First-principles data

hexagonal CdSe, substitutional titanium on the cadmium site, 12.5% Ti-doped | DFT-PBEsol (remark: doubtful: the moment doesn't fit the electron count, so bands are partly filled on this k-mesh) | total magnetic moment per cell 1.824 Bohr magnetons | highest spin magnetic moment among all atomic sites 1.283 Bohr magnetons
Al5P2Sb3 in Imm2, neutral vacancy on the antimony sublattice (site 1 of 2), cell size N_atoms = 30 | DFT-r2SCAN | average outward displacement of the defect's nearest neighbors -0.225 Å | largest atomic shift in the host crystal 0.648 Å
Mg3Cd3S4Te2 in Cm, Zn substituting for Mg (site 1 of 3), 1 in 9 | DFT-PBEsol | substitutional energy 1.33 eV
In3Ga2P4Sb(11-20) surface in R3m, 4.1 Å thick film | DFT-PBEsol | electron affinity (EA) 3.78 eV
Al2Se3 in Cm | PBE0-1/3 | calculated VBM–CBM gap 3.71 eV [experiment: Al2Se3 (wurtzite, P63mc): band gap 3.1 eV (298 K)]
RuRhCr2P4 in Pm | DFT-r2SCAN (remark: not the ground state; doubtful: it relaxed to a cell whose proportions differ from the given one's by over 8%) | Hill-averaged Poisson ratio 0.237 | polycrystalline longitudinal elastic wave velocity vl 6.397 km s⁻¹ | polycrystalline transverse sound velocity 3.753 km s⁻¹ | Debye temperature ΘD from the average sound velocity 519.5 K
Sc6IrAs2 in P-62m, (10-10) surface, 12.6 Å film | HSE12s | vacuum work function 3.02 eV
Mg2YAu(110) surface in Cmcm, 12.1 Å thick film | DFT (LDA) | mean density of states in a window of roughly ±0.2 eV centred on EF 0.688 states/eV per atom
CaCuO2 in Cmmm, (110) surface, 8.1 Å film | PET-MAD-S 1.6 (machine-learned potential) | surface energy γ 1.40 J/m^2
Cd4Te2SSe in Cm | DFT-PBEsol | electron band mass 0.06 m0
Ba2CuO3 in Immm, substitutional yttrium on the barium site, 10% Y-doped | DFT (LDA) | mean density of states in a window of roughly ±0.4 eV centred on EF 0.179 states/eV per atom
Hf5Zr2C3N4 in Cm | DFT-r2SCAN | a 5.629 Å | lattice parameter b 3.250 Å | c-axis length 18.67 Å
Zn2HgSe3 in P1 | PET-OMat-S+D3(BJ) (machine-learned potential) | Debye temperature ΘD from the average sound velocity 215.7 K
Si4PN3 in C2/m | r2SCAN0 (remark: doubtful: it includes the strain energy of another functional's geometry) | mixing energy relative to SiN and SiP in the Pnnm structure 297.5 meV per atom
beta-TaNO in P21/c, substitutional rhenium on the tantalum site, 1 of 8 replaced | DFT-r2SCAN | calculated largest gap near EF 0.897 eV | calculated ε(lowest unoccupied) − ε(highest occupied) 0.897 eV [experiment: undoped TaNO (P21/c): band gap 2.4 eV (powder, diffuse reflectance)]
V10Mn(001) surface in C2/m, 14.6 Å thick film | DFT-r2SCAN | mean density of states in a window of roughly ±0.2 eV centred on EF 1.413 states/eV per atom
Sr2Cu2OSeF2 in P4mm | SevenNet-l3i5 (machine-learned potential) | V/N 16.4 Å³ per atom
CuSO4 in P-42c | DFT (LDA) | mean density of states in a window of roughly ±0.4 eV centred on EF 0.546 states/eV per atom | spin polarization P close to the Fermi level -42.85 % | highest spin magnetic moment among all atomic sites 0.579 Bohr magnetons [experiment: CuSO4 (Pnma): ordered moment 1 μB (powder, for Cu, neutron diffraction)]
ScFe4P2(001) surface in P42/mnm, 8.8 Å thick film | DFT-HSE06 | calculated VBM–CBM gap 0.00 eV
Ag3SnSe4 in I-42m | DFT-r2SCAN | a 5.994 Å | c-axis length 12.11 Å
Ca2SF2 in P-3m1, (11-20) surface, 9.7 Å film | DFT-r2SCAN | average nearest-neighbor distance 2.381 Å | film thickness measured between the outermost atomic centers 8.054 Å | shortest nearest-neighbor distance 2.243 Å
WSi2O6 in C2/c | DFT-HSE06 | a 9.883 Å | lattice parameter b 8.527 Å | c-axis length 5.092 Å | density 5.481 g/cm3 | average nearest-neighbor distance 1.649 Å | ∠(a, c) of the conventional cell 108.4 degrees
CoGaGe(001) surface in P4/nmm, 10.9 Å thick film | DFT (LDA) | mean density of states in a window of roughly ±0.2 eV centred on EF 0.693 states/eV per atom | highest spin magnetic moment among all atomic sites 0.392 Bohr magnetons
Fe3Ni4 in Immm, (010) surface, 8.8 Å film | DFT-PBEsol | surface energy γ 2.85 J/m^2
Sn5S6Se4 in C2/m, 2D sheet, number of layers: 1 | r2SCAN+D3(BJ) | IP 6.49 eV
NiAgCu2(100) surface in I4/mmm, 7.5 Å thick film | DFT-HSE06 (remark: doubtful) | mean density of states in a window of roughly ±0.2 eV centred on EF 0.305 states/eV per atom
BaRu2Ge2 in Fddd, (100) surface, 6.3 Å film | r2SCAN+SOC | vacuum work function 3.70 eV
Sc11Ti2Cu13O26 in P1, distant pair | r2SCAN0 (remark: doubtful: it includes the strain energy of another functional's geometry) | pairwise interaction energy ΔE_int (positive = repulsive) -0.070 eV
Pd2Te2SeS, Br substituting for Se in a sheet, 1 in 4 | r2SCAN+D3(BJ) | a 3.814 Å | thickness between the outermost atoms 8.013 Å | average nearest-neighbor distance at the 3-coordinate dopant site 2.725 Å | areal strain based on area per atom -0.370 %
Nb2RhS6, neutral vacancy on the sulfur sublattice (site 1 of 3) in a sheet, cell size N_atoms = 45 | DFT-r2SCAN | mean density of states in a window of roughly ±0.4 eV centred on EF 0.251 states/eV per atom
TiSnTe4 in I-4, In substituting for Sn, 1 in 5 | MS2 (remark: doubtful: it includes the strain energy of another functional's geometry) | substitutional energy 0.28 eV
Sc2FeIn in P4/mmm | DFT-r2SCAN | a 3.219 Å | c-axis length 7.190 Å | density 5.806 g/cm3 | average nearest-neighbor distance 2.811 Å | shortest nearest-neighbor distance 2.711 Å